DFT results

When CuNbO$_{3}$ (space group R$\bar{3}$) is calculated with mBJ (remark: doubtful), the electron band mass is 3.05 mₑ. We ran r2SCAN on Al2NP (space group P3m1) (-1% biaxial strain in the (0001) plane) and found that its elastic strain energy is 2.546 meV atom⁻¹ and its average in-plane stress (tensile positive) is -2.675 GPa. We ran PBEsol on ordered RuGe$_{0.25}$Si$_{0.75}$ (space group R3) (remark: without LO-TO splitting) and found that its highest phonon wavenumber at q = 0 (without LO–TO splitting) is 435 cm⁻¹. We ran PBE on a freestanding sheet of iron(II) selenide (+1.6% in-plane biaxial strain) (remark: doubtful) and found that its work function is 4.42 eV. Experimentally, ScN (Fm-3m) has a bulk modulus of 221 GPa (powder, synchrotron XRD in a diamond anvil cell to 53.9 GPa). When B1 scandium nitride is calculated with revPBE, the bulk elastic modulus is 191 GPa. When SnPbGe$_{2}$Se$_{4}$ (space group Pm) (+1.5% equibiaxial strain in (001)) is calculated with rVV10, the directionally averaged hole effective mass (harmonic mean) is 0.412 mₑ, the elastic strain energy is 2.802 meV atom⁻¹ and the average in-plane stress (tensile positive) is 1.089 GPa. When Mg$_{7}$La (space group P4/mmm) (-1% equibiaxial strain in (001)) is calculated with PBE+D4, the Fermi-level density of states is 0.470 states/eV per atom and the average in-plane stress (tensile positive) is -0.674 GPa. We ran MACE-MPA-0 (machine-learned potential) on ScAl3O6 (space group P-3m1) and found that its volume per atom is 10.0 Å^3/atom. We ran HSE06@PBE on KYS2 (space group R-3m) (+3% uniaxial strain along [1-100]) and found that its calculated E$_{g}$^dir is 4.162 eV. As measured, unstrained VAu4 (Ni4Mo type, I4/m) has a saturation moment per atom of 0.184 μB. When VAu$_{4}$ (space group I4/m) (+1.2% equibiaxial strain in (110)) is calculated with PBE, the magnetization M is 0.41 μ_B/atom. When Ti$_{4}$W$_{2}$AlSn (space group R$\bar{3}$m) is calculated with SevenNet-l3i5 (machine-learned potential), the single-crystal elastic constant C44 is 12.86 GPa. When CuMnO$_{2}$ (space group P$\bar{1}$) (at p = 5 GPa) is calculated with HSE06, the magnetization M is 0.00 μ_B/atom. Experiment gives unstrained AlAs (phase not stated) a density of 3760 kg/m³ (4 K). When wurtzite AlAs (space group P63mc) (+1.5% biaxial strain in the (0001) plane) is calculated with LDA, the lattice parameter a is 4.042 Å, the length of lattice vector c is 6.500 Å, the ρ$_{calc}$ is 3.680 g/cm3, the average nearest-neighbour interatomic distance is 2.456 Å, the min. As–1NN distance is 2.456 Å and the longest As bond length in the first coordination shell is 2.465 Å. Experiment gives SiC (R3m) a volume of 10.34 Å³/atom (51-layer polytype, diffraction). We ran PBEsol on 51R-SiC (space group R3m) and found that its volume per atom is 10.3 Å^3/atom. We ran rSCAN on tetragonal yttrium oxychloride (+3% equibiaxial strain in (110)) and found that its calculated energy gap is 5.37 eV. In the lab, SrFeO2 (P4/mmm) shows an ordered moment of 3.6 μB (for Fe, 10 K, neutron powder diffraction). When infinite-layer SrFeO$_{2}$ (collinear AFM, moments changing sign from one (100) plane to the next) is calculated with optB88-vdW, the average DOS within approximately ±0.4 eV of the Fermi level is 0.536 states/eV per atom, the largest single-site spin moment (m$_{max}$) is 2.952 μ_B and the energy difference E − E(FM start) is 91.24 meV per Fe atom. When PbSi$_{5}$C$_{6}$ (space group P3m1) is calculated with r2SCAN, the electron band mass is 0.42 mₑ. We ran PET-OMat-S (machine-learned potential) on K$_{6}$CSe (space group P$\bar{6}$m2) (at p = 12 GPa) and found that its volume per atom is 23.3 Å^3/atom. We ran PBE on RhPd2 (space group C2/m) (-2.25% uniaxial strain along [100], other dimensions held) and found that its average DOS within approximately ±0.2 eV of the Fermi level is 1.927 states/eV per atom, its elastic strain energy is 7.575 meV atom⁻¹ and its uniaxial stress (+ tensile, − compressive) is -7.696 GPa. We ran r2SCAN on ScAl$_{3}$C$_{3}$ (space group P6$_{3}$/mmc) (-0.5% [0001] uniaxial strain) (remark: without LO-TO splitting) and found that its highest phonon wavenumber at q = 0 (without LO–TO splitting) is 850 cm⁻¹. When ordered GaP$_{0.5}$Sb$_{0.5}$ (space group R3m) (-3% equibiaxial strain in (0001)) is calculated with r2SCAN, the lattice parameter a is 3.974 Å, the length of lattice vector c is 20.42 Å, the ρ$_{calc}$ is 5.210 g/cm3, the average nearest-neighbour interatomic distance is 2.410 Å, the min. Ga–1NN distance is 2.347 Å and the longest Ga bond length in the first coordination shell is 2.645 Å. When ordered Sn$_{1.5}$Si$_{1.5}$N$_{4}$ (space group R3) is calculated with HSE06@PBE, the calculated energy gap is 2.79 eV. When Ga4As3Bi (space group Pmm2) (+1.5% biaxial strain in the (001) plane) is calculated with SevenNet-0 (machine-learned potential), the volume per atom is 26.1 Å^3/atom. We ran revPBE on dibarium nitride (space group R$\bar{3}$m) and found that its average DOS within approximately ±0.2 eV of the Fermi level is 0.592 states/eV per atom and its Fermi velocity averaged over the Fermi surface is 2.850 10⁵ m/s. When NiCu (space group P$\bar{6}$m2) is calculated with r2SCAN (remark: doubtful), the average DOS within approximately ±0.2 eV of the Fermi level is 0.737 states/eV per atom, the spin polarisation near the Fermi level is -41.04 % and the largest single-site spin moment (m$_{max}$) is 0.274 μ_B. When MgCd$_{5}$Se$_{5}$Te (space group Cm) is calculated with PET-MAD-S 1.6 (machine-learned potential) (remark: without LO-TO splitting), the highest phonon wavenumber at q = 0 (without LO–TO splitting) is 284 cm⁻¹. When InAl3P2As2 (space group Pmm2) (+3% biaxial strain in the (010) plane, other dimensions held) is calculated with PBE, the directionally averaged hole effective mass (harmonic mean) is 0.219 mₑ. When PbCdTe2 (space group Cm) is calculated with rev-vdW-DF2, the directionally averaged hole effective mass (harmonic mean) is 0.227 mₑ. When ZrPtSi$_{2}$ (space group Pmc2$_{1}$) is calculated with PET-MAD-S 1.6 (machine-learned potential), the ΔE$_{f}$ is -0.62 eV per atom. We ran PBE0 on cubic GeTe (space group Fm-3m) and found that its calculated E$_{g}$^dir is 0.985 eV. When Fe$_{3}$Co$_{2}$ (space group I4/mmm) is calculated with PET-OMat-S (machine-learned potential) (remark: without LO-TO splitting), the highest phonon wavenumber at q = 0 (without LO–TO splitting) is 284 cm⁻¹. We ran PBE on Hg4ZnS5 (space group R3m) (-0.8% biaxial strain in the (10-10) plane) and found that its lattice parameter a is 4.171 Å, its length of lattice vector c is 50.80 Å, its ρ$_{calc}$ is 6.750 g/cm3, its average nearest-neighbour interatomic distance is 2.508 Å, its min. S–1NN distance is 2.340 Å and its longest S bond length in the first coordination shell is 2.576 Å.